Compound & Space group & System & Theory & Result & experimental value \\
\hline
Co2Si & P-62m, #189 & cell parameters taken from Pd2Si & r2SCAN & lowest zone-centre optic mode frequency (negative when imaginary) 103.8 cm^-1 & - \\
zinc-blende BAs & - & pressurized to 3 GPa & AFQMC & incompressibility 158 GPa & BAs (zinc blende, F-43m) at ambient pressure: bulk modulus 148 GPa \\
RuAl5 & P-3m1 & - & PBEsol & lowest zone-centre optic mode frequency (negative when imaginary) 74.96 cm^-1 & - \\
CoCuAl2 & Fm-3m, #225 & - & PBEsol & resistivity ρ at 300 K 9.8 μΩ-cm & - \\
Nb6C2ON3 & Cm, #8 & +2.4% biaxial strain parallel to (001) & SevenNet-l3i5 (machine-learned potential) & average volume per atom 12.1 A^3/atom & - \\
AgCu2PS4 & Pmn21, #31 & - & r2SCAN & d_max from P to its first coordination shell 2.082 angstrom & - \\
In2Al3N5 & R-3m & -1% uniaxial strain along [11-20] & SCAN+rVV10 & calculated band gap Eg 2.82 eV & - \\
Ti2Cd & C2/m & - & HSE06 & max. Γ phonon freq. (computed cell) 321.5 cm^-1 & - \\